With GGA-PBE, we obtain for the (001) surface plane of orthorhombic Hf2NbN3 [Immm, no. 71] (9.5 Å film) a theoretical E_gap of 0.0 eV.
With GGA-PBEsol, we obtain for tetragonal InSiGeNbO8 [I-4m2, no. 119] a theoretical E_gap of 2.9 eV.
Calculations on B2 FeCo [Pm-3m, no. 221] with WC yield a theoretical E_gap of 0.0 eV. In the lab, FeCo (phase not stated) shows a band gap of 0 eV (metallic, no gap).
With r2SCAN+rVV10, we obtain for an isolated sheet of trigonal VSe2 (vanadium(IV) selenide) [P-3m1, no. 164] (3 layers) a theoretical E_gap of 0.0 eV.
With GLLB-SC, we obtain for monoclinic ordered Mg0.75Zn0.25S [Cm, no. 8] a theoretical E_gap of 5.0 eV.
With HSEsol, we obtain for the (11-20) surface plane of rhombohedral MgZn2S3 [R3m, no. 160] (7.7 Å film) a theoretical E_gap of 4.0 eV.
Calculations on orthorhombic KPbP [Imma, no. 74] with WC yield a theoretical E_gap of 0.0 eV.
Calculations on an isolated sheet of monoclinic Hf2SSe2Te [Pm, no. 6] (1 layer) with PBE+rVV10L yield a theoretical E_gap of 0.0 eV.
With GGA-PBEsol, we obtain for orthorhombic MgSnCdZnO4 [Pmmm, no. 47] a theoretical E_gap of 0.0 eV.
Calculations on Bi2Sb2S3Te3 [Cm] with r2SCAN+rVV10 yield a theoretical E_gap of 0.5 eV.
With HSE06 hybrid DFT, we obtain for the (11-20) surface of Al3P2As [P3m1] (3.9 Å film) a theoretical E_gap of 2.9 eV.
With PBE+D3(BJ), we obtain for the (11-20) surface plane of hexagonal ordered CaCl1.5Br0.5 [P-6m2, no. 187] (9.4 Å film) a theoretical E_gap of 4.1 eV.
With GGA-PBEsol, we obtain for ThSc3 [Pm-3m] a theoretical E_gap of 0.0 eV.
Calculations on the (111) surface plane of AuCu3-type lanthanum tristannide (5.6 Å film) with GGA-PBEsol yield a theoretical E_gap of 0.0 eV. Experiment gives bulk LaSn3 (Pm-3m) a band gap of 0 eV (a metal, no gap).
With HSE06@PBE, we obtain for trigonal ordered Mg0.5Zn0.5Se [P3m1, no. 156] a theoretical E_gap of 2.5 eV.
Calculations on rhombohedral Na2VBiO6 [R3, no. 146] with AM05 yield a theoretical E_gap of 1.1 eV.